Computed values

orthorhombic Al₂Cu (Pmmm, No. 47); PBEsol; volume 14.3 Å3/atom [lab value: Al2Cu (I4/mcm): volume = 14.96 Å³/atom (diffraction)]